TaVSi (tantalum vanadium silicide) (P4/nmm) by DFT-PBEsol → volume 14 A^3/atom
caesium tetrafluoroaluminate (P6̄2m) by DFT-r2SCAN → lattice parameter along the a axis 9.468 Å, c-axis lattice parameter 3.716 Å; vs experiment: a = 9.5, c = 3.713 Å (diffraction)
Cd₄HgSeTe₄ (Cm) by MACE-MPA-0 (machine-learned potential) (remark: without LO-TO splitting) → ω_max(Γ) 166 cm⁻¹
MgZnSSe (P6₃mc), neutral Mg_Zn, 32-atom supercell, elemental reference states by PET-OMat-S (machine-learned potential) → defect formation energy -1.1 eV
Cd₃Hg₃Se₂Te₄ (P1), neutral Hᵢ, calculated in a cell of 24 atoms by DFT-HSE06 → calculated largest spacing between adjacent energy levels near the Fermi level 0.509 eV, calculated HOMO-LUMO gap 0.000 eV
intermetallic CoNiSn₄ (112̄0) surface (R3̄m), 8.7 Å thick layer by DFT (LDA) (remark: doubtful) → near-Fermi-level density of states (DOS, window half-width ≈ 0.2 eV) 0.778 states/eV per atom
CuAl2O4 (I41/amd), Ge substituting for Al, 1 in 8 by DFT-PBEsol → lattice parameter along the a axis 5.737 Å, c-axis lattice parameter 8.110 Å, mean dopant–neighbour distance over the 6 closest atoms 1.913 Å, change in average atomic volume 1.241 %
gallium monosulfide (R3̄m), Al_S, site fraction 1/26 by DFT-HSE06 (remark: doubtful: it includes the strain energy of another functional's geometry) → ΔE_sub 4.5 eV
intermetallic FeCu₈ (110) surface (I4/mmm), 10.7 Å thick layer by optB88-vdW (remark: not the ground state) → net spin moment 0.3 Bohr magnetons per atom
Hf3SnSSe7 (P3m1), neutral Se vacancy (site 5 of 7), 36-atom cell by EV93 (remark: doubtful: the moment doesn't fit the electron count, so bands are partly filled on this k-mesh) → net spin magnetisation per cell 1.731 μ_B, maximum atom-resolved spin moment 0.319 μ_B
BaZrAs₂O₈ (C2/m), Ge_As, site fraction 1/8 by DFT-PBEsol → net spin magnetisation per cell 1 μ_B, maximum atom-resolved spin moment 0.495 μ_B
intermetallic AgIn₅ (P4/mmm), Mg_In (site 3 of 3), site fraction 1/20 by DFT-r2SCAN → lattice parameter along the a axis 3.237 Å, c-axis lattice parameter 13.77 Å, mean dopant–neighbour distance over the 12 closest atoms 3.146 Å, change in average atomic volume -1.151 %
ordered SnS₀.₅Se₁.₅ (P1̄), two-dimensional crystal, layer count 1 by SCAN+rVV10 → CBM depth below vacuum 5.3 eV
HfNb₂Sb (hafnium niobium antimonide) (Cmcm) by DFT-HSE06 (remark: doubtful: it includes the strain energy of another functional's geometry) → ΔHf -0.4 eV atom⁻¹
CePtZn (Pnma) by PET-OMat-S (machine-learned potential) → Voigt–Reuss–Hill shear modulus 24.47 GPa, Hill-averaged Young's modulus 67.40 GPa, Hill-averaged Poisson ratio 0.377, longitudinal wave velocity of the polycrystalline aggregate 3.381 km s⁻¹, transverse acoustic velocity vT in polycrystalline form 1.502 km s⁻¹, θD^el 184.6 K
Zr₆N₂O (Pnnm), neutral Bᵢ, calculated in a cell of 36 atoms by DFT-r2SCAN → near-Fermi-level density of states (DOS, window half-width ≈ 0.4 eV) 0.574 states/eV per atom
Y₅Si₃ (yttrium silicide) (P6₃/mcm), La_Y (8-fold site), site fraction 1/20 by WC → near-Fermi-level density of states (DOS, window half-width ≈ 0.4 eV) 0.682 states/eV per atom
Sr3Au2Ga4 (C2/m), (010) surface, 4.5 Å film by DFT-PBEsol → near-Fermi-level density of states (DOS, window half-width ≈ 0.2 eV) 0.473 states/eV per atom
intermetallic Rh₈CoNi (P2/m) by DFT (LDA) → net spin moment 0.3 Bohr magnetons per atom
La₂FeAlO₆ (lanthanum iron aluminum oxide) (I4/m), neutral V_La, calculated in a cell of 40 atoms by DFT-HSE06 (remark: not the ground state; doubtful) → calculated largest spacing between adjacent energy levels near the Fermi level 1.572 eV
intermetallic Zr₃Au₂Al (Fd3̄m), Sc_Zr, site fraction 1/12 by r2SCAN+D3(BJ)-ATM → ΔE_sub -0.4 eV
Ta₂Ni₂GeSi (Pmc2₁), As_Si, site fraction 1/4 by r2SCAN+SOC → near-Fermi-level density of states (DOS, window half-width ≈ 0.4 eV) 0.518 states/eV per atom
ordered Ta₀.₅Nb₀.₅C (P31m), neutral Nb_Ta (3-fold site), calculated in a cell of 36 atoms by DFT-r2SCAN → near-Fermi-level density of states (DOS, window half-width ≈ 0.4 eV) 0.463 states/eV per atom
intermetallic TaW₅ (C2/m), neutral V_W (site 3 of 3), calculated in a cell of 36 atoms by HISS → near-Fermi-level density of states (DOS, window half-width ≈ 0.4 eV) 0.356 states/eV per atom